Task: estimate the LDA result for beta-CsCl (P = 3 GPa).
Answer: atomic volume 34 Å3/atom
In experiments on CsCl (Fm-3m) at ambient pressure, the volume is 43.24 Å³/atom (diffraction).

Task: estimate the MACE-MPA-0 (machine-learned potential) result for RbLi4La in P6/mmm (remark: doubtful: it relaxed to a cell whose proportions differ from the given one's by over 8%).
Answer: atomic volume 37 Å3/atom

Q: What does r²SCAN give for AuCu2Sn in P-6m2?
A: The atomic volume is 18 Å3/atom.

Task: estimate the LDA result for Cd4HgZnSe6 in Cm (at 4 GPa).
Answer: atomic volume 25 Å3/atom

Q: What does PBEsol give for CsCdI2Br in Pmmm (-1.2% uniaxial strain along [010])?
A: The atomic volume is 37 Å3/atom.

Task: estimate the PBEsol result for antiperovskite Ti₃InC in Pm-3m.
Answer: atomic volume 15 Å3/atom

Task: estimate the PBEsol result for MnCuF4 in Cmmm.
Answer: atomic volume 12 Å3/atom

Q: What does LDA give for ordered In₀.₁₂₅Ga₀.₈₇₅As in P3m1?
A: The atomic volume is 23 Å3/atom.

Q: What does CHGNet 0.3.0 (machine-learned potential) give for RbCuMnS₂ in I-4m2 (biaxial ε∥ = -4.5%, (001) plane)?
A: The atomic volume is 21 Å3/atom.

Task: estimate the PBE+D3(BJ) result for AuO₄I in I-42m (remark: doubtful).
Answer: atomic volume 16 Å3/atom

Task: estimate the PBE+D3(BJ) result for Mo₃ReS₈ in P-6m2.
Answer: atomic volume 17 Å3/atom

Task: estimate the r²SCAN result for Zr₃N₂ in R-3c.
Answer: atomic volume 14 Å3/atom